* SnCuAg2 in No. 6, +2.4% (001) biaxial strain: SevenNet-0 (machine-learned potential) volume per atom 18.1 Å³ per atom
* MoN in P63/mmc: DFT (LDA) volume per atom 9.7 Å³ per atom [experiment: MoN (P63mc): volume 10.01 Å³/atom (diffraction)]
* Mg2Pb in Fm-3m, -3% uniaxial strain along [001]: DFT-PBE volume per atom 27.1 Å³ per atom [experiment: unstrained Mg2Pb (Fm-3m): volume 26.38 Å³/atom (293 K, diffraction)]
* MnPdTe2Se2 in No. 10: DFT-PBEsol volume per atom 21.8 Å³ per atom